First-principles data

Within AM05, fcc iridium is found to have an elastic-constant Debye temperature TD of 453.2 K. When it is measured, the Debye temperature is 420 K (calorimetric, fit of specific heat).